Calculations on BaSn3O4 in Cm with DFT-LDA yield a hole mass (harmonic mean over directions) of 1.113 m_e.

Calculations on In2GaAlO6 in R3 (+2% biaxial strain in the (0001) plane) with GGA-PBEsol (remark: doubtful) yield a hole mass (harmonic mean over directions) of 2.577 m_e.

With TPSS, we obtain for rhombohedral Ga3AlP2As2 in R3m, no. 160 a hole mass (harmonic mean over directions) of 0.174 m_e.

With DFT-LDA, we obtain for monoclinic Y2O3 in P21/m, no. 11 (ε_biax = +1.5% in the (010) plane) a hole mass (harmonic mean over directions) of 1.187 m_e, an energy relative to the unstrained cell of 6.691 meV/atom and a mean in-plane stress, positive in tension of 5.376 GPa.

Calculations on Mg2Cd3S4Se in Imm2 with GGA-PBEsol yield a hole mass (harmonic mean over directions) of 0.451 m_e.

With GGA-PBEsol, we obtain for SiO2 in Fd-3m (+1.2% uniaxial strain along [001]) (remark: doubtful) a hole mass (harmonic mean over directions) of 1.397 m_e.

Calculations on Li6O2ClBr in P4/mmm (+2% biaxial strain in the (001) plane) with GGA-PBEsol (remark: doubtful) yield a hole mass (harmonic mean over directions) of 1.124 m_e.

With PBE+D3, we obtain for tetragonal AlPO4 in I-4, no. 82 a hole mass (harmonic mean over directions) of 4.094 m_e.

With LAK, we obtain for tetragonal ZnGeO2 in P4mm, no. 99 (remark: doubtful) a hole mass (harmonic mean over directions) of 0.922 m_e.

With GGA-PBEsol, we obtain for Ca4PSbO in I4mm (+1.6% biaxial strain in the (001) plane) a hole mass (harmonic mean over directions) of 0.328 m_e, an energy relative to the unstrained cell of 4.658 meV/atom and a mean in-plane stress, positive in tension of 1.953 GPa.

With DFT-LDA, we obtain for tetragonal CsPbFBr2 in P4/mmm, no. 123 (uniaxial strain ∥ [110]: -0.75%) a hole mass (harmonic mean over directions) of 0.157 m_e, an energy relative to the unstrained cell of 0.105 meV/atom and a uniaxial stress, positive in tension of -0.112 GPa.

With GGA-PBE, we obtain for tetragonal Hf2SnO6 in I4/mmm, no. 139 (at 4 GPa) a hole mass (harmonic mean over directions) of 0.868 m_e.

With PW91, we obtain for RbLiBa2Cl6 in P4/mmm (at 3 GPa) (remark: doubtful) a hole mass (harmonic mean over directions) of 4.591 m_e.

With GGA-PBEsol, we obtain for rhombohedral GaBN2 in R3m, no. 160 (at 5 GPa) a hole mass (harmonic mean over directions) of 0.595 m_e.

With GGA-PBEsol, we obtain for tetragonal Ba3HfZr2O9 in P4/mmm, no. 123 (remark: doubtful) a hole mass (harmonic mean over directions) of 1.212 m_e.

With GGA-PBE, we obtain for monoclinic CuGaSSe in Cc, no. 9 (at 2 GPa) a hole mass (harmonic mean over directions) of 0.268 m_e.

Calculations on chalcopyrite NaPN2 in I-42d (-1.6% biaxial strain in the (001) plane) with GGA-PBEsol (remark: doubtful) yield a hole mass (harmonic mean over directions) of 1.944 m_e.

Calculations on Rb5AgTe3 in P-62m (at 4 GPa) with DFT-LDA yield a hole mass (harmonic mean over directions) of 0.785 m_e.

With GGA-PBE, we obtain for orthorhombic LiSbCr4O8 in Imm2, no. 44 (remark: doubtful) a hole mass (harmonic mean over directions) of 1.537 m_e.

Calculations on cubic CsSnBr3 in Pm-3m (-0.5% biaxial strain in the (110) plane) with r²SCAN yield a hole mass (harmonic mean over directions) of 0.061 m_e, an energy relative to the unstrained cell of 0.262 meV/atom and a mean in-plane stress, positive in tension of -0.186 GPa.

Calculations on monoclinic WMoS3Se in Cm, no. 8 with PBE+D3(BJ) yield a hole mass (harmonic mean over directions) of 0.729 m_e.

With GGA-PBEsol, we obtain for ilmenite-type MnGeO3 in R-3, no. 148 (remark: doubtful) a hole mass (harmonic mean over directions) of 2.376 m_e.

As measured, unstrained CuAlO2 (delafossite 3R, R-3m) has a hole mass of 0.9 m_e (single crystal, in the basal plane, 300 K, ARPES). Calculations on delafossite CuAlO2 in R-3m, no. 166 (+1.6% (0001) biaxial strain, out-of-plane dimension fixed) with r²SCAN (remark: doubtful) yield a hole mass (harmonic mean over directions) of 2.934 m_e.

With SCAN, we obtain for trigonal YLuO3 in P3m1, no. 156 (ε_biax = -2% in the (0001) plane) a hole mass (harmonic mean over directions) of 0.951 m_e.